Compound & Symmetry & Theory & Volume per atom [A^3/atom] & measured \\
\hline
C2Te2F6 & P2_1/c & r2SCAN+rVV10 & 18.0 & volume 19.47 Å³/atom (diffraction) \\
Nb5In2 & C2/m & r2SCAN+rVV10 & 18.8 & - \\